[r2SCAN meta-GGA] SnBi4S7 (space group Cm), -4.5% [100] uniaxial strain: volume = 26.0 A^3/atom
[mBEEF] NbWCr2 (space group Fm-3m): volume = 13.8 A^3/atom
[HSE06+D3] orthorhombic silicon(IV) sulfide, -1% [001] uniaxial strain: volume = 25.9 A^3/atom; vs lab value: unstrained SiS2 (Ibam): volume 24.96 Å³/atom (diffraction)
[SG4] HfTa2C (space group Cmmm): volume = 15.7 A^3/atom
[GGA-PBEsol] Fe5PtPd3Ni (space group P4mm), biaxially strained by -0.5% in the (100) plane: volume = 12.7 A^3/atom
[r2SCAN meta-GGA] CoNi3Si8 (space group Cmmm), biaxially strained by +1.5% in the (010) plane: volume = 12.9 A^3/atom
[r2SCAN meta-GGA] GaAl3N2As2 (space group Cm), biaxially strained by -1% in the (010) plane: volume = 15.5 A^3/atom
[MACE-MPA-0 (machine-learned potential)] Cs5AuO2Se (space group P4/mmm): volume = 38.9 A^3/atom
[GGA-PBEsol] Zr3Pd4P4 (space group I-42m): volume = 16.9 A^3/atom
[HISS] Ru2CoPt4Al (space group P4/mmm) (remark: not the ground state; doubtful): volume = 14.4 A^3/atom
[GGA-PBEsol] rhombohedral Ba2BiSbO6: volume = 15.6 A^3/atom; vs lab value: volume 15.66 Å³/atom (diffraction)
[r2SCAN+D3(BJ)] GaAlTe3 (space group Cmc21): volume = 29.3 A^3/atom
[PET-OMat-S+D3(BJ) (machine-learned potential)] ilmenite-type zinc tin trioxide, +0.5% [0001] uniaxial strain: volume = 11.7 A^3/atom
[GGA-PBEsol] Rb2PtF5 (space group P4/mmm): volume = 19.5 A^3/atom
[DFT-LDA] Cs6OSe2 (space group P-3m1), at 1 GPa: volume = 33.2 A^3/atom
[HISS] TiCu5 (space group F-43m), +0.5% uniaxial strain along [110]: volume = 12.8 A^3/atom
[PET-MAD-S 1.6 (machine-learned potential)] Zn2In2GaGe (space group P1) (remark: doubtful): volume = 20.1 A^3/atom
[SevenNet-0 (machine-learned potential)] AuAlSe2 (space group R3m): volume = 26.7 A^3/atom
[GAM] SrMnSn (space group P4/nmm), at 1.5 GPa: volume = 28.5 A^3/atom; vs lab value: SrMnSn (P4/nmm) at ambient pressure: volume 27.89 Å³/atom (diffraction)
[r2SCAN+D4] C30H20 (space group P-1), at 2 GPa (remark: doubtful: the cell isn't fully relaxed): volume = 8.6 A^3/atom
[GGA-PBEsol] ZrCoGa2 (space group Cmcm): volume = 14.9 A^3/atom
[MACE-MPA-0 (machine-learned potential)] ZrMoN2 (space group R-3m): volume = 11.3 A^3/atom
[HSE06 hybrid DFT] HfRh5 (space group Cmmm), +0.5% biaxial strain in the (001) plane: volume = 14.6 A^3/atom
[GGA-PBEsol] NaPb2Fe2N3 (space group C2/c): volume = 18.1 A^3/atom
[HSE06 hybrid DFT] Zn3P2O8 (space group P-1): volume = 11.4 A^3/atom; vs lab value: Zn3P2O8 (C2/c): volume 12.80 Å³/atom (diffraction)
[r2SCAN meta-GGA] Bi2PbO5 (space group Cmc21): volume = 15.6 A^3/atom
[TPSS] BaSn3S4 (space group Cmmm): volume = 26.9 A^3/atom
[GGA-PBEsol] V5RhZn2 (space group P-4m2): volume = 13.0 A^3/atom
[r2SCAN+D3(BJ)] C4N4O4Sn (space group P21/c): volume = 14.5 A^3/atom
[r2SCAN meta-GGA] Cu4Rh2NiAl7 (space group C2/m): volume = 12.9 A^3/atom
[PET-OMAD-S (machine-learned potential)] Pt2Ni3Al5 (space group C2/m): volume = 12.9 A^3/atom
[SevenNet-l3i5 (machine-learned potential)] Cr6AgSe8 (space group R-3): volume = 18.8 A^3/atom